Calculated properties

DFT-PBEsol gives LaNi3ZnAl (P2/m) a cell volume per atom of 15.2 A^3/atom.
HISS gives monoclinic Ca2Sn3As (No. 8) a cell volume per atom of 27.0 A^3/atom.
rev-vdW-DF2 gives tetragonal In2Al (No. 123) a cell volume per atom of 25.0 A^3/atom.
In the lab, unstrained ZnS (F-43m) shows a volume of 19.78 Å³/atom (diffraction). DFT-r2SCAN predicts that zincblende zinc sulphide (No. 216) ((111) plane strained biaxially by -2%) has a cell volume per atom of 19.0 A^3/atom.
HSEsol predicts that PtAuAg2 (R3m) has a cell volume per atom of 16.1 A^3/atom.
DFT-r2SCAN gives monoclinic Si3C2 (No. 8) ((001) plane strained biaxially by +0.8%) a cell volume per atom of 12.0 A^3/atom.
DFT (LDA) predicts that tetragonal Y4SiGeS2 (No. 119) has a cell volume per atom of 21.8 A^3/atom.
MACE-MPA-0 (machine-learned potential) predicts that NiAs-type magnesium selenide ((0001) plane strained biaxially by +2%) has a cell volume per atom of 21.7 A^3/atom.
DFT-r2SCAN predicts that orthorhombic Pb2Sn2SSe3 (No. 25) (+1.5% uniaxial deformation along [010]) has a cell volume per atom of 28.4 A^3/atom.
DFT-PBEsol predicts that triclinic zinc orthovanadate (No. 2) (pressure: 10 GPa) (remark: doubtful: the cell isn't fully relaxed) has a cell volume per atom of 10.4 A^3/atom.
DFT-HSE06 gives cubic ordered PdAl0.75Ga0.25 (No. 229) a cell volume per atom of 14.3 A^3/atom.
DFT-r2SCAN predicts that orthorhombic LaNi4Si (No. 65) has a cell volume per atom of 14.1 A^3/atom.
MS1 gives L11 PtCu (R-3m) (+3% biaxial strain in the (11-20) plane) a cell volume per atom of 13.8 A^3/atom.
r²SCAN0 predicts that Cu2ZnGeS3Te (Cm) has a cell volume per atom of 20.4 A^3/atom.
SCAN+rVV10 predicts that CaAgGaAl2 (I4mm) has a cell volume per atom of 19.6 A^3/atom.
DFT-r2SCAN predicts that tetragonal BaAu2Ga2 (No. 139) has a cell volume per atom of 23.2 A^3/atom.